PBE gives YCo4P12 (space group #204) a lattice constant a of 7.793 Å.

PBE predicts that orthorhombic tridymite (SiO2) (space group C2221) (+1.6% uniaxial strain along [100]) (remark: without LO-TO splitting) has a top optical phonon of 1216 cm⁻¹. Experimentally, unstrained SiO2 (rutile (stishovite), P42/mnm) has a highest zone-centre phonon of 967 cm⁻¹ (Raman scattering).

SevenNet-l3i5 (machine-learned potential) predicts that Zr2GeSiO8 (space group #65) has a volume of 11.1 Å³ per atom.

LDA predicts that PdNi (space group P-3m1) has a net moment of 0.48 μB per atom.

PET-OMat-S (machine-learned potential) predicts that TiFePb (space group #189) (at 2 GPa) has a volume of 17.5 Å³ per atom.

PBE predicts that norsethite BaMgC2O6 (space group #167) (at 4 GPa) has a theoretical smallest direct gap of 4.389 eV.

PBEsol predicts that PbB2GeO6 (space group #148) (+3% biaxial strain in the (0001) plane) has a strain normal to the (0001) plane of -3.977 %.

HSEsol gives cuprite Cu2O a theoretical smallest direct gap of 2.097 eV. Experimentally, Cu2O (Pn-3m) has a band gap of 2.17 eV.

PET-MAD-S 1.6+D3(BJ) (machine-learned potential) predicts that LaScSi2O7 (space group #5) (+2.4% biaxial strain in the (010) plane) has a volume of 12.9 Å³ per atom.

PET-OMat-S (machine-learned potential) predicts that HfWN2 (space group #156) has a shear modulus (Hill average) of 25.14 GPa, a Young's modulus (Hill average) of 72.45 GPa, an elastic constant C11 of 221.2 GPa, an elastic constant C12 of 162.2 GPa, an elastic constant C13 of 197.9 GPa and an elastic constant C33 of 400.1 GPa.

PBE predicts that Ag2PtF6 (space group #164) has a theoretical band gap of 2.02 eV.

LDA predicts that ordered Hf0.5Ti0.5O2 (space group #119) (+0.8% biaxial strain in the (001) plane) has a lowest optical phonon at the zone centre (negative if imaginary) of -99.94 cm⁻¹.

PBEsol gives ordered WGe0.5Si1.5 (space group #65) a longest distance from Si to its first shell of neighbours of 2.677 Å.

LDA predicts that B6N5As (space group #8) has a density of states within about 0.4 eV of the Fermi level of 0.107 states/eV per atom.

PBEsol predicts that Mg2HgIn2Sn (space group Pm) has a volume of 23.3 Å³ per atom.

PBE predicts that RuRhCo2 (space group C2/m) has a theoretical band gap of 0.00 eV.